DFT results

compound; symmetry; theory; PBEsol volume at 300 K including vibrational effects [A^3/atom]; experiment
Cr₂AlC MAX phase; -; PBEsol, at 300 K with vibrations; 10.90; -
ScGa; Cmcm; PBEsol, at 300 K with vibrations; 19.60; volume = 19.98 Å³/atom (diffraction)
hexagonal Ti₃V₂Si₃; P6₃/mcm; PBEsol, at 300 K with vibrations; 14.11; -